Benchmark for U3O8(OH)2 (P-1)

Volume. Calculations give 14.44 Å³/atom with DFT-r2SCAN and 14.21 Å³/atom with the RPA on the volume (on r2SCAN's orbitals). Experiment gives 14.16 Å³/atom (diffraction).